DFT results

[DFT (r2SCAN)] Rb2Co2PtS4 [Fmmm]: AFM ordering temperature (TN) = 22 K, MFA critical temperature Tc = 96 K, Weiss temperature = -53 K, magnon bandwidth = 61 meV, maximum magnon velocity = 23 km s⁻¹
[r²SCAN+U] trigonal Fr3CaMn2F9 [P-3m1]: AFM ordering temperature (TN) = 14 K, MFA critical temperature Tc = 32 K, Weiss temperature = -33 K, magnon bandwidth = 3.3 meV, maximum magnon velocity = 1.3 km s⁻¹, spin-wave velocity along the slowest direction = 0.33 km s⁻¹
[r²SCAN+U] tetragonal KMnCl3 [P4/mbm]: AFM ordering temperature (TN) = 84 K, MFA critical temperature Tc = 123 K, Weiss temperature = -146 K, magnon bandwidth = 13 meV, maximum magnon velocity = 5.9 km s⁻¹; vs lab value: KMnCl3 (Pnma): Néel temperature = 100 K (roughly); KMnCl3 (tetragonal): Curie-Weiss temperature = -122 K
[r²SCAN+U] monoclinic BaCoF4 [Cc]: AFM ordering temperature (TN) = 33 K, MFA critical temperature Tc = 83 K, Weiss temperature = -85 K, magnon bandwidth = 14 meV, maximum magnon velocity = 7.2 km s⁻¹; vs lab value: BaCoF4 (Cmc21): Néel temperature = 69.6 K (on a single crystal)